First-principles data

trigonal Mg3As2 (biaxially strained by -2% in the (10-10) plane) was studied in DFT (PBEsol) (remark: without LO-TO splitting), where its highest zone-center phonon frequency equals 292 cm-1. Within optB88-vdW, Ba3Si (space group P63/mcm) is found to have a density of states within about 0.2 eV of the Fermi level of 1.501 states/eV per atom. Within DFT (PBEsol), LiAlS2 (space group P3m1, trigonal) is found to have a bulk modulus of 43 GPa. Al3As2Sb (space group P3m1, trigonal) was studied in DFT (PBE), where its calculated smallest direct gap equals 0.707 eV. Within r2SCAN meta-GGA, Pb3SeTe2 (space group P-3m1, trigonal) is found to have a volume of 33 Å³/atom. Li4NH (space group I41/a) (+1% biaxial strain in the (100) plane) was studied in DFT (PBEsol), where its lattice constant c equals 9.910 Å, its density equals 1.244 g/cm³, its mean distance to the nearest neighbour equals 1.932 Å, its shortest distance from Li to its first shell of neighbours equals 1.913 Å, its longest distance from Li to its first shell of neighbours equals 2.177 Å and its strain normal to the (100) plane equals -1.333 %. In experiments on unstrained Li4NH (tetragonal low-temperature phase, I41/a), a = 4.886, c = 9.918 Å (298 K, powder XRD). Within WC, RuCo (space group Pm-3m, cubic) is found to have a calculated band gap of 0.0 eV. Within DFT (PBEsol), PbSiF6 (space group R-3, rhombohedral) (remark: doubtful) is found to have a hole mass (harmonic mean over directions) of 4.342 m_e. Within PET-OMat-S (machine-learned potential), LaYAu2Bi4 (space group P4mm, tetragonal) (remark: without LO-TO splitting) is found to have a highest zone-center phonon frequency of 118 cm-1. TaVTe8 (space group P422, tetragonal) (biaxially strained by +3.6% in the (110) plane) was studied in DFT (PBE), where its lattice constant a equals 6.649 Å, its lattice constant c equals 7.154 Å, its density equals 6.585 g/cm³, its mean distance to the nearest neighbour equals 2.873 Å, its shortest distance from Te to its first shell of neighbours equals 2.868 Å and its longest distance from Te to its first shell of neighbours equals 3.244 Å. Within HSE06@PBE, Cs3TlCl6 (space group Fm-3m, cubic) is found to have a calculated band gap of 3.8 eV. NiCu3 (space group Cmmm, orthorhombic) (at 6 GPa) was studied in vdW-DF-cx, where its density of states within about 0.2 eV of the Fermi level equals 0.490 states/eV per atom and its mean Fermi velocity equals 5.641 10⁵ m/s. Within DFT (PBEsol), PtNi4Zn5 (space group C2/m) is found to have a shortest distance from Ni to its first shell of neighbours of 2.450 Å and a longest distance from Ni to its first shell of neighbours of 2.735 Å. anatase TiO2 (at 8 GPa) was studied in PBEsol+U, where its volume equals 11 Å³/atom. When TiO2 (I41/amd) at ambient pressure is measured, the volume is 12.01 Å³/atom (diffraction). tetragonal SiS2 was studied in GW (G0W0@PBE), where its calculated smallest direct gap equals 4.189 eV. Pb3SnSe4 (space group P4/mmm, tetragonal) was studied in SevenNet-0 (machine-learned potential), where its elastic constant C44 equals 9.50 GPa, its Poisson's ratio (Hill average) equals 0.307, its longitudinal speed of sound in a polycrystal equals 2.987 km/s, its transverse speed of sound in a polycrystal equals 1.577 km/s and its elastic Debye temperature equals 169.8 K. Within PET-OMAD-S (machine-learned potential), ordered Ga0.5In0.5Sb (space group F-43m, cubic) is found to have a longitudinal speed of sound in a polycrystal of 3.609 km/s, a transverse speed of sound in a polycrystal of 1.994 km/s and an elastic Debye temperature of 209.3 K. cubic Laves phase ScAl2 (at 9 GPa) was studied in DFT (PBEsol), where its volume equals 16 Å³/atom. Sr2BiNbO6 (space group P4/mmm, tetragonal) was studied in DFT (PBEsol), where its density of states within about 0.2 eV of the Fermi level equals 0.131 states/eV per atom. Within HSE06+D3(BJ)-ATM, InGa3As4 (space group P-43m) (-1.2% biaxial strain in the (001) plane) is found to have a calculated band gap of 1.0 eV. When In0.25Ga0.75As (alloy, F-43m) is measured, the band gap is 1.18 eV (film, strained on GaAs, optical measurement). Within r2SCAN meta-GGA, ThSbTe (space group P4/nmm, tetragonal) (biaxially strained by +0.5% in the (001) plane) is found to have a volume of 30 Å³/atom. Within r2SCAN+rVV10, CaSrZr2O6 (space group Pmm2) (remark: doubtful) is found to have a hole mass (harmonic mean over directions) of 1.794 m_e. SiGe2P4 (space group P21/m) was studied in MACE-MPA-0 (machine-learned potential), where its lowest optical phonon at the zone centre (negative if imaginary) equals -110.9 cm⁻¹. Within DFT (PBEsol), KFe2As2 (space group I4/mmm) is found to have a lattice constant a of 3.688 Å, a lattice constant c of 13.86 Å, a density of 5.296 g/cm³, a mean distance to the nearest neighbour of 2.513 Å, a shortest distance from K to its first shell of neighbours of 3.334 Å and a longest distance from K to its first shell of neighbours of 3.925 Å. In the lab, it shows a = 3.841, c = 13.837 Å (ThCr2Si2-type tetragonal (122-type), powder).